Formula & Space group & System & Method & Remark & Result & measured \\
\hline
Ti2NbCu6 & No. 191 & - & r²SCAN & - & phonon contribution to the basal-plane electrical resistivity at 300 K 27.13 micro-ohm cm; c-axis ρe-ph at 300 K 13.25 micro-ohm cm; EPC constant λ 0.367; conduction-electron mean free path at 300 K 6.289 nm & - \\
Na2CuAsTe4 & No. 121 & - & r²SCAN & - & average volume per atom 33.5 Å³ per atom & - \\
Cs2TlCl3 & No. 71 & +1.5% biaxial (001) strain at constant perpendicular cell length & r²SCAN & without LO-TO splitting & highest-frequency Γ mode without LO–TO splitting 124 cm-1 & - \\
ordered Ni5Si0.5Ge0.5 & No. 2 & - & SevenNet-l3i5 (machine-learned potential) & - & ΔEf -0.23 eV per atom & - \\
Z phase (TaCrN) & - & - & rev-vdW-DF2 & - & average volume per atom 11.1 Å³ per atom & - \\
InPSnS & R3m & - & HSE & - & electronic DOS in a window of about ±0.2 eV centered on the Fermi energy 0.120 states/eV per atom & - \\
GST-124 & No. 160 & +1% [11-20] uniaxial strain & r2SCAN+rVV10 & - & E_strain 0.587 meV/atom; uniaxial normal stress (compression negative) 0.595 GPa & - \\
ZrNi2Cu & No. 123 & - & r²SCAN & - & electronic DOS in a window of about ±0.2 eV centered on the Fermi energy 0.307 states/eV per atom; Fermi velocity averaged over the Fermi surface 5.253 10⁵ m/s; polarization-averaged intraband plasma energy 4.294 eV; in-plane Drude plasma frequency 4.768 eV; intraband plasma energy for polarisation parallel to the c axis 3.138 eV; mean ρ0 × λ over crystal directions 15.42 10⁻¹⁶ Ω m² & - \\
silver(I) hexafluoroantimonate & No. 148 & P = 3 GPa & HSE & - & calculated minimum direct energy gap 3.964 eV & - \\
Si2GeSn & P3m1 & - & vdW-DF-cx & - & electronic DOS in a window of about ±0.2 eV centered on the Fermi energy 0.037 states/eV per atom & - \\
L21 MnCu2Al & - & - & TPSS & - & net magnetization 0.88 μB/atom & saturation moment per atom 1.02 μB (printed as average moment per Mn atom) \\
Cu2Al3 & I4/mmm & - & r²SCAN & - & crystal density 5.013 g/cm^3; avg. NN distance rNN 2.605 Å; cell length a 2.741 Å; cell length c 18.34 Å; average Cu-site bond length (14 nearest neighbors) 2.797 Å & - \\
Rh3Zn2Sb & No. 164 & +1% [11-20] uniaxial strain & PET-OMat-S (machine-learned potential) & - & lowest Γ-point phonon frequency excluding acoustic modes (imaginary reported as negative) 97.91 cm-1 & - \\
SnGeSi4 & I-4m2 & -2.25% biaxial strain in the (001) plane, other dimensions held & r²SCAN & - & E_strain 14.47 meV/atom; average in-plane normal stress (+ tensile, − compressive) -4.699 GPa & - \\
Li2ScBS4 & No. 82 & - & GGA-PBEsol & - & total (electronic + ionic) dielectric constant 8.2 & - \\
diamond cubic elemental tin & - & +3% biaxial strain parallel to (001) & r2SCAN+D3(BJ) & - & electronic DOS in a window of about ±0.2 eV centered on the Fermi energy 0.046 states/eV per atom; E_strain 12.49 meV/atom; average in-plane normal stress (+ tensile, − compressive) 1.871 GPa & - \\
scheelite-type scandium orthovanadate & No. 88 & +1.5% biaxial strain parallel to (001) & r²SCAN & - & calculated minimum direct energy gap 2.751 eV & unstrained ScVO4 (I41/amd): optical gap 3.49 eV (77 K, lowest band of the luminescence excitation spectrum) \\
ordered Mg0.5Cd0.25Zn0.25Se0.25S0.75 & No. 6 & - & r²SCAN & - & calculated E_gap 2.50 eV & - \\
Ca3Zn & No. 221 & cell parameters taken from Ca3Mg & PET-OMat-S (machine-learned potential) & without LO-TO splitting & highest-frequency Γ mode without LO–TO splitting 191 cm-1 & - \\
Sc3TiRh2 & No. 99 & - & GGA-PBEsol & - & calculated E_gap 0.00 eV & - \\
Y2SiSe & No. 166 & - & GGA-PBEsol & - & ΔEf -1.37 eV per atom & - \\
ZrTiV4Mo6 & C2/m & - & HSE & - & average volume per atom 15.0 Å³ per atom & - \\
AgAlTeSe & Pm & - & r2SCAN+rVV10 & - & calculated E_gap 0.00 eV & - \\
CoNi3Si8 & No. 221 & -2.25% [110] uniaxial strain & r²SCAN & - & electronic DOS in a window of about ±0.4 eV centered on the Fermi energy 0.138 states/eV per atom; E_strain 4.289 meV/atom; uniaxial normal stress (compression negative) -5.118 GPa & - \\
Cd2Zn2SeTe3 & R3m & - & r²SCAN & - & lowest Γ-point phonon frequency excluding acoustic modes (imaginary reported as negative) 28.79 cm-1; average κL at 300 K 5.288 W m⁻¹ K⁻¹; κL (⊥ c, 300 K) 5.683 W m⁻¹ K⁻¹; average lattice thermal conductivity of the isotopically pure crystal at 300 K 5.411 W m⁻¹ K⁻¹ & - \\
pyrophanite (TiMnO3) & - & - & GGA-PBEsol & not the ground state; without LO-TO splitting & highest-frequency Γ mode without LO–TO splitting 624 cm-1 & highest zone-centre phonon 684 cm⁻¹ (ilmenite, ceramic, 300 K, Raman spectroscopy) \\
AgSi & No. 71 & - & LDA & - & electronic DOS in a window of about ±0.2 eV centered on the Fermi energy 0.300 states/eV per atom; Fermi velocity averaged over the Fermi surface 6.796 10⁵ m/s & - \\
AuBiO2 & No. 12 & - & r²SCAN & - & electron effective mass 0.33 mₑ & - \\
Rb6ICl5 & No. 189 & - & HSE & - & highest phonon frequency at q = 0 for the cell used in the calculation 130.5 cm-1; enthalpy of mixing ΔH_mix from the P63/mmc end members RbI and RbCl 14.44 meV/atom & - \\
Y2Hf2GeSi & P4mm & - & SCAN & - & average volume per atom 22.3 Å³ per atom & - \\
ordered Ca2Mg0.5Zn0.5O3 & No. 12 & - & r²SCAN & doubtful & mh* (harmonic average over directions) 1.550 mₑ & - \\
NbFe2In & No. 225 & +2% biaxial (110) strain at constant perpendicular cell length & r²SCAN & without LO-TO splitting & highest-frequency Γ mode without LO–TO splitting 251 cm-1 & - \\